First-principles data

ThIrAl (No. 189), using the ThIrGa cell parameters by LAK -> calculated band gap 0.0 eV
Hf₂Zr₂NbN₅ (No. 139), at 10 GPa by rSCAN -> mean density of states in a window of roughly ±0.2 eV centred on E_F 0.287 states/eV per atom
SrTi₂SnO₆ (No. 123) by DFT (PBEsol) (remark: doubtful) -> directionally averaged hole effective mass (harmonic mean) 0.805 m_0
Ba₄Nb₂O₉ (No. 164) by HSE06@PBE -> calculated band gap 4.9 eV
CaH2O2, sheet, on the lattice of CdH2O2 by r2SCAN meta-GGA -> m_e* 0.77 m_0
GeSc₂Se₂Te₂, ultrathin sheet by DFT (PBEsol) -> heat of formation -1.1 eV per atom
ordered Ge₀.₇₅Si₀.₂₅ (No. 164), under uniaxial strain of +1.6% in the [0001] direction, other dimensions fixed by RPBE -> lowest zone-center optical phonon frequency (negative if imaginary) 55.57 cm^-1
ordered Ga₀.₅Al₀.₅As (No. 8), [100] axis strained uniaxially by +1.6% by GFN1-xTB (tight binding) -> mean atomic volume 23 Å3/atom
Cu₄As₂S (No. 123) by PET-OMat-S (machine-learned potential) (remark: without LO-TO splitting) -> highest phonon wavenumber at q = 0 (without LO–TO splitting) 228 cm^-1
GeC5 (P3m1) by PET-MAD-S 1.6 (machine-learned potential) -> mean atomic volume 8 Å3/atom
lead hafnium oxide (PbHfO₃) (No. 99), using the PbTiO₃ cell parameters by DFT (PBEsol) -> lowest zone-center optical phonon frequency (negative if imaginary) 60.69 cm^-1
ordered Sn₀.₂Si₀.₃Ge₀.₅ (No. 119) by PET-MAD-S 1.6 (machine-learned potential) (remark: without LO-TO splitting) -> highest phonon wavenumber at q = 0 (without LO–TO splitting) 382 cm^-1
ordered Sn₀.₅Ge₀.₅O₂ (No. 65), -3% equibiaxial strain in (010) by DFT (PBE) -> maximum distance from O to its first-shell neighbors 2.117 Å, lattice strain Δd/d_0 of the (010) planes 0.766 %
Bi₂Se₂Te, ultrathin sheet, in-plane ε_xx = ε_yy = -1% by DFT-LDA -> E_strain 1.637 meV per atom, mean in-plane 2D stress (positive = tensile) -0.851 N/m
Nb5N6 (P63/mcm), +3% biaxial strain in the (0001) plane by r2SCAN meta-GGA -> mean atomic volume 12 Å3/atom [lab value: unstrained Nb5N6 (P63/mcm): volume = 11.02 Å³/atom (diffraction)]
yttrium monoaluminate (YAlO₃) (No. 167) by DFT (PBEsol) -> density 5.417 g/cm³, mean nearest-neighbor separation 1.956 Å, lattice parameter a 5.257 Å, unit cell dimension c 12.60 Å, avg. NN distance at the Al site (6 neighbors) 1.888 Å [lab value: YAlO3 (perovskite, Pnma): density = 5.35 g/cm³ (from unit-cell volume)]